Simulation summary

r²SCAN predicts that scandium arsenate (space group I4₁/a) has a calculated bandgap energy of 4.2 eV.
phonons alone in r2SCAN, at 300 K predicts that BaMg₂Si₂ (space group I4/mmm) has a r2SCAN electron mean free path at 300 K, including any spin-orbit correction of 10.5 nm and a ρ_ph(300 K) from r2SCAN with any SOC correction of 64.88 μΩ cm.
r2SCAN+rVV10 predicts that Ag₃Hg₂In₃Te₈ (space group P-4) has a density ρ of 6.40 g/cm³, an energy above the convex hull of competing phases of 2 meV/atom and an atomization energy per atom of 2.70 eV per atom.
r²SCAN gives MgZn₂Se₃ (space group Cmc2₁) a rigidity modulus of 24 GPa and a Young's modulus of 63 GPa.
r2SCAN+rVV10 predicts that defect chalcopyrite zinc aluminum selenide has a magnetic moment of 0.0 μ_B/atom.
r2SCAN0 gives Ca3CdO4 (space group Cmmm) a high-frequency dielectric constant ε_∞ of 3.50, a frequency of the lowest Γ-point optical mode of 114 cm^-1 and a maximum phonon frequency ω_max at Γ (with NAC) of 576 cm^-1.
Experiment gives Ca2ZnN2 (I4/mmm) a band gap of 1.6 eV (crystalline Ca2ZnN2, powder). HSE06 predicts that Ca₂ZnN₂ (space group I4/mmm) has a calculated bandgap energy of 1.6 eV.
r2SCAN+rVV10 gives FePd₇ (space group I4/mmm) a largest site-resolved magnetic moment of 3.58 μ_B, a μ_0M of 0.58 T, a magnitude of the spin polarization at the Fermi level of 58 % and a ferromagnetic stabilization energy relative to the lowest competing magnetic order of 46 meV per magnetic atom.
r²SCAN gives Y2RhGe (space group Amm2) a rigidity modulus of 32 GPa and a Young's modulus of 87 GPa.
r2SCAN+U predicts that Na4NiSb2O8 (space group P21/c) (remark: the magnetic order is undecided) has a largest site-resolved magnetic moment of 1.67 μ_B, a μ_0M of 0.10 T and a ferromagnetic stabilization energy relative to the lowest competing magnetic order of 0.0 meV per magnetic atom.
HSE06 predicts that defect chalcopyrite zinc thiogallate (space group I-4) has a calculated bandgap energy of 3.5 eV.
r²SCAN predicts that ordered Sc₀.₂₅Al₀.₇₅N (space group Cm) has a maximum directional lattice thermal conductivity at 300 K from the Boltzmann transport equation with r2SCAN of 108.72 W/mK.
r2SCAN+rVV10 predicts that AlSiTe₃ (space group P-31m) has a rigidity modulus of 18 GPa and a Young's modulus of 45 GPa.
r²SCAN predicts that Ta₆Mo₅Co (space group Immm) has a bulk modulus B of 232 GPa.
r2SCAN, with independent particles predicts that Co₃B₂ (space group P4/mbm) has an imaginary refractive index k of the film at 248 nm of 1.98 and a film RI at 248 nm of 2.25.
r2SCAN+U predicts that ZnMnSi₂O₆ (space group P2₁/c) (remark: the magnetic order is undecided) has a largest site-resolved magnetic moment of 4.15 μ_B, a μ_0M of 0.00 T and a ferromagnetic stabilization energy relative to the lowest competing magnetic order of -1 meV per magnetic atom.